Calculated properties

KRbZnSe2 (space group Ima2) by MACE-MPA-0+D3(BJ) (machine-learned potential) => B_0 25 GPa
ReFeB2 (space group Amm2) by PBEsol => density of electronic states g(E) within roughly 0.2 eV on either side of the Fermi level 0.634 states/eV per atom, mean Fermi speed 3.195 10⁵ m/s, spin polarisation near the Fermi level -39.95 %, G_VRH 147.4 GPa, Young's modulus E in the Hill approximation 386.0 GPa, maximum local spin moment 1.365 Bohr magnetons
Rb2PbSb2 (space group Ibam) by HSE06 => ΔE_f -0.31 eV per atom
Ta3Mo2WB6 (space group C2) by HSE06 => mean atomic volume 10.7 Å³/atom
ordered GaP0.8Sb0.2 (space group Imm2), -0.5% equibiaxial strain in (100) by PBEsol => mean atomic volume 21.4 Å³/atom
Au3NbTe4 (space group P-43m) by PBEsol => hole effective mass (harmonic mean over directions) 0.277 m_e, G_VRH 17.69 GPa, Young's modulus E in the Hill approximation 44.64 GPa, c11 59.07 GPa, c12 17.25 GPa
ScTiRu (space group P-62m) by PBEsol (remark: without LO-TO splitting) => ω_max(Γ) 293 cm^-1
ScTiCu4GaAl (space group P4/mmm) by PBEsol+DMFT => largest long-lived d-shell local moment in the paramagnetic state 0.083 Bohr magnetons, instantaneous d-shell moment (maximum over sites) 1.645 Bohr magnetons, effective mass enhancement 1.068
PbHgSnS3 (space group P3m1) by vdW-DF2 => computed E_g^dir 0.669 eV
Sr2YNbO6 (space group C2/m), in the unit cell of Sr2ScNbO6 by HSE06 => computed band gap E_g 5.07 eV; vs experiment: unstrained Sr2YNbO6 (P21/c): band gap = 3.9 eV (powder, diffuse reflectance)
SrMn2P2 (space group P-3m1), in the unit cell of CaMn2P2 by LDA+U => net magnetic moment μ 0.51 μB per atom
NiAu (space group P4/nmm), at 6 GPa by rMS-RPBEl => net magnetic moment μ 0.30 μB per atom
Ti2HgI2Br2 (space group C2/m) by r²SCAN => mean atomic volume 31.1 Å³/atom
Hg6SSe5 (space group P3m1) by Stillinger-Weber (force field) => mean atomic volume 27.6 Å³/atom
AgTaF6 (space group P42/mcm) by HSE06 => computed E_g^dir 5.472 eV
SrZn2Pd3 (space group P6/mmm) by SevenNet-l3i5 (machine-learned potential) => G_VRH 36.08 GPa, Young's modulus E in the Hill approximation 96.12 GPa, c11 132.1 GPa, c12 61.45 GPa, c13 78.48 GPa, c33 173.4 GPa
Mg2GaBiO6 (space group R3) by HSE06 => computed E_g^dir 2.968 eV, hole effective mass (harmonic mean over directions) 1.734 m_e
Ga2B2As3Sb (space group Cm) by r²SCAN (remark: doubtful: differences from other cells or methods may come from unequal k-meshes, smearings or other settings) => maximum phonon frequency at Γ (simulation cell) 611.2 cm^-1
Ag2B (space group Pnnm) by HSE06 (remark: doubtful: it relaxed to a cell whose proportions differ from the given one's by over 8%) => computed band gap E_g 0.00 eV
ordered Mg0.5Zn0.5O (space group P-4m2), +1% equibiaxial strain in (001) by rigid-ion Morse (force field) => E_strain 0.475 meV per atom, average in-plane stress (tensile positive) 0.619 GPa
half-Heusler ZrRhBi by r²SCAN => mean atomic volume 21.9 Å³/atom
KGeO6I (space group P312) by PBEsol => ΔE_f -1.18 eV per atom
ordered Sr0.25Ca0.75Te (space group Cmmm) by PET-MAD-S 1.6 (machine-learned potential) => mean atomic volume 33.8 Å³/atom
Ca4SiGeO8 (space group F222) by r2SCAN+D3(BJ) => average electron effective mass 0.46 m_e